Calculations on Rh6Ti5Zr [Cmmm] with r2SCAN+SOC yield a MAE per unit volume of 0.0014 MJ/m³ and a magnetocrystalline energy of 0.0008 meV per magnetic atom.

With r2SCAN+SOC, we obtain for SnZn2Rh4Fe [P4/mmm] an orbital magnetic moment of iron with spins along c of 0.059 μB, an orbital magnetic moment of rhodium with spins along c of 0.014 μB, a m_orb(Fe) for M ∥ a of 0.057 μB and a m_orb(Rh) for M ∥ a of 0.014 μB.

Calculations on AlMnV [P4/nmm] with r2SCAN+SOC yield an orbital magnetic moment of manganese with spins along c of 0.014 μB and a m_orb(Mn) for M ∥ a of 0.012 μB.

Calculations on a W-on-Sb substitution (W_Sb) in PdLaSbO6 [P312] (atomic chemical potentials pinned by the products of host decomposition) with r2SCAN with HSE06 band edges yield an E_form at the VBM (q = +1) of -1.11 eV, an E_form at the VBM (q = 0) of 1.44 eV and an E_form at the VBM (q = -1) of 4.45 eV.

With DFT-r2SCAN, we obtain for MgIr3B [R-3m] a principal component of the electric field gradient at the iridium site of -21.9 ×10²¹ V/m² and an iridium electric field gradient (EFG) asymmetry parameter of 0.71.

With r2SCAN+SOC, we obtain for free carriers (electrons) in AuLaSb2 [P4/nmm] (remark: The undoped crystal's own electrons and holes change the coefficient by 10 μV/K or more up to 10²¹ per cm³ at 300 K, up to 10²¹ at 600 K and up to 10²¹ at 900 K, and the second set's often at heavier doping and lower temperature too. Those values hang on the overlap, and on giving electrons and holes the same relaxation time. r2SCAN can close a real gap. HSE06 gives these bands no gap) a Seebeck coefficient at 300 K and a carrier concentration of 1e+18 cm⁻³ of -12 uV/K, a Seebeck coefficient at 300 K and a carrier concentration of 1e+19 cm⁻³ of -12 uV/K, a Seebeck coefficient at 300 K and a carrier concentration of 1e+20 cm⁻³ of -11 uV/K and a Seebeck coefficient at 300 K and a carrier concentration of 1e+21 cm⁻³ of -1 uV/K.

With DFT-HSE06, we obtain for Cu on the Cd site (Cu_Cd) in GaCdCuS3 [Cm] an ε(0/−) − Ev of 0.20 eV and an Ec − ε(0/−) of 1.21 eV.

With HSE06+SOC, we obtain for electrons in MgPd2PtO6 [Cmmm] a maximum S²σ/τ at 300 K of 18 ×10¹⁰ W/(m K² s), a maximum S²σ/τ at 600 K of 41 ×10¹⁰ W/(m K² s) and a maximum S²σ/τ at 900 K of 57 ×10¹⁰ W/(m K² s).

With DFT-r2SCAN, we obtain for 197Au Mössbauer spectroscopy of SnAu2Ag9 [P4/mmm] a quadrupolar splitting for Au of 0.16 mm/s, a principal component of the electric field gradient at the gold site of 1.54 ×10²¹ V/m² and a gold electric field gradient (EFG) asymmetry parameter of 0.00.

With r2SCAN+U+rVV10, we obtain for In2CrSnBr6 [P-1] a mh* at 14° from [1−1−1] of 3.2 m_e, a mh* at 25° from [11−1] of 6.7 m_e and a m* of holes at 27° from the normal to (100) of 23 m_e.

Calculations on IrTi6N [P-1] with DFT-r2SCAN yield a principal component of the electric field gradient at the iridium site of 24.8 ×10²¹ V/m², an iridium electric field gradient (EFG) asymmetry parameter of 0.20, a modulus of the iridium nuclear quadrupole coupling e²Qq/h of 489 MHz and a highest zero-field quadrupole resonance frequency of the Ir nuclei of 246 MHz.

Calculations on Al4Au3PtY2 [P-4m2] with DFT-r2SCAN yield a principal component of the electric field gradient at the platinum site of -8.72 ×10²¹ V/m² and a platinum electric field gradient (EFG) asymmetry parameter of 0.00.

Calculations on CrCu3S4 [I-42m] with r2SCAN+SOC yield an orbital magnetic moment of sulfur with spins along c of -0.002 μB and a m_orb(S) for M ∥ a of -0.002 μB.

Calculations on PtCo4Zr5 [P4/mmm] with r2SCAN+SOC yield a MAE per unit volume of -0.35 MJ/m³ and a magnetocrystalline energy of -0.092 meV per magnetic atom.

With DFT-r2SCAN, we obtain for Ga7Ir2Sc [I4/mmm] a modulus of the iridium nuclear quadrupole coupling e²Qq/h of 141 MHz and a highest zero-field quadrupole resonance frequency of the Ir nuclei of 70.3 MHz.

With DFT-HSE06, we obtain for Cs3LiU2Te6 [C2/m] a calculated electronic band gap of 1.51 eV.

With DFT-r2SCAN, we obtain for MnBa2S3 [Pnma] a Néel temperature TN of 25 K. Measurements on it find a Néel temperature of 21.1 K (the upper of two magnetic transitions, from susceptibility and heat capacity, on a single crystal).

With DFT-r2SCAN, we obtain for IrCa2Sr [Cmcm] a principal component of the electric field gradient at the iridium site of 7.53 ×10²¹ V/m², an iridium electric field gradient (EFG) asymmetry parameter of 0.69, a modulus of the iridium nuclear quadrupole coupling e²Qq/h of 149 MHz and a highest zero-field quadrupole resonance frequency of the Ir nuclei of 80.1 MHz.

With DFT-r2SCAN, we obtain for 197Au Mössbauer spectroscopy of AlPdAu2 [P4/mmm] a quadrupolar splitting for Au of -1.39 mm/s, a principal component of the electric field gradient at the gold site of -13.1 ×10²¹ V/m² and a gold electric field gradient (EFG) asymmetry parameter of 0.20.

Calculations on CuPdF5 [Immm] with r2SCAN shifted to the HSE06 gap yield an α at 589 nm (direct transitions only) of 52 per μm.

Calculations on CrSr2BaF8 [P-1] with r2SCAN+SOC yield an orbital moment μL of Cr for spins parallel to [1 0.75 0.38] of -0.033 μB and an orbital moment μL of Cr for spins parallel to [1 −0.44 −0.24] of -0.011 μB.

Calculations on Si on the O site (Si_O) in Si36.36N18.18O45.45 glass (avg. over sites) with DFT-HSE06 (remark: this method missed its lab check in oxides; a learned potential made the glass; HSE06 spreads holes too much in silica) yield a vertical charge transition level above the VBM, charge +2 to +1 of 3.05 eV, a vertical trap depth below the conduction band edge for q = +2 → +1 of 2.40 eV, a vertical charge transition level above the VBM, charge +1 to 0 of 3.22 eV, a vertical trap depth below the conduction band edge for q = +1 → 0 of 2.26 eV, a vertical charge transition level above the VBM, charge 0 to +1 of 0.59 eV and a vertical trap depth below the conduction band edge for q = 0 → +1 of 4.83 eV.

With r2SCAN+rVV10, we obtain for SnN2H4F2 [C2/m] (temperature: 300 K) an upper cut-off frequency enclosing 50% of the integrated spectral thermal conductivity κ(ω) for 100 nm grains of 92 cm⁻¹.

Calculations on CoFe3Ti4 [Pmmm] with DFT-r2SCAN yield a d ln M/d ln V of 7.15.